DFT results

Crystal & Space group & Case & Functional & Remark & Result & measured \\
\hline
monoclinic SnGe6S2Se5 & C2/m, no. 12 & - & PBEsol & - & formation energy -0.28 eV per atom & - \\
monoclinic Cd4Pb6Se4TeS5 & Pm, no. 6 & - & HSE06 & - & lattice constant a 7.307 Å; lattice constant b 4.159 Å; lattice constant c 17.26 Å; density 7.353 g/cm³; mean distance to the nearest neighbour 2.861 Å; β of the conventional cell 98.67 ° & - \\
monoclinic Ga2Mn2Y2C & C2/m, no. 12 & - & BEEF-vdW & doubtful: it includes the strain energy of another functional's geometry & formation energy -0.41 eV per atom & - \\
orthorhombic C4H10N2O4 & Pccn, no. 56 & +2% (010) biaxial strain & HSE06+D3(BJ) & - & calculated band gap 7.00 eV & - \\
orthorhombic UO2Br & Cmcm, no. 63 & +2.4% uniaxial strain parallel to [100] & r²SCAN+D3(BJ) & - & volume 21.2 Å³ per atom & unstrained UO2Br (Cmcm): volume = 20.63 Å³/atom (diffraction) \\
rhombohedral BiSc2LiO6 & R3, no. 146 & -2.25% (0001) biaxial strain & r²SCAN & - & hole mass (harmonic mean over directions) 1.890 m_e; energy relative to the unstrained cell 10.55 meV/atom; mean in-plane stress, positive in tension -6.454 GPa & - \\
inverse spinel Ga2NiO4 & Imma, no. 74 & - & LDA+U & - & largest spin moment on one atom 1.748 μB & - \\
orthorhombic BiAl2IrO8 & Cmmm, no. 65 & with the lattice vectors of IrIn2BiO8 & HSE06 & - & calculated band gap 1.11 eV & - \\
monoclinic Mo4ZrHfO16 & C2, no. 5 & -0.5% (001) biaxial strain & r²SCAN & - & lattice constant a 11.44 Å; lattice constant b 7.817 Å; lattice constant c 7.455 Å; density 5.339 g/cm³; mean distance to the nearest neighbour 1.829 Å; shortest distance from Hf to its first shell of neighbours 2.097 Å & - \\
rhombohedral AgCa2LiCl6 & R3, no. 146 & - & rSCAN & doubtful: it includes the strain energy of another functional's geometry & formation energy -2.16 eV per atom & - \\
tetragonal Rh4ZrMg2Ge & P4/mmm, no. 123 & - & PBEsol+DMFT & - & largest lasting moment of a d shell in the paramagnet 0.006 μB; largest instantaneous moment of a d shell 1.119 μB; mass enhancement of the quasiparticles 1.066 & - \\
monoclinic Mo3S4Se2 & Cm, no. 8 & under an applied pressure of 6 GPa & HSE12 & - & calculated band gap 1.19 eV & - \\
tetragonal FeScC2 & P4/nmm, no. 129 & - & PBEsol & - & density of states within about 0.2 eV of the Fermi level 0.469 states/eV per atom; spin polarisation near the Fermi level -37.40 %; shear modulus (Hill average) 96.88 GPa; Young's modulus (Hill average) 252.1 GPa; elastic constant C11 336.1 GPa; elastic constant C12 158.6 GPa & - \\
BaIrSiO6 & P312 & - & HSE06 & doubtful & calculated band gap 0.95 eV & - \\
In4SnTe4 & Pa-3 & - & PBEsol & - & formation energy -0.24 eV per atom & - \\
KBaSb & P-62m & - & PBEsol & - & hole mass (harmonic mean over directions) 0.222 m_e; shear modulus (Hill average) 13.63 GPa; Young's modulus (Hill average) 34.42 GPa; elastic constant C11 40.17 GPa; elastic constant C12 16.15 GPa & - \\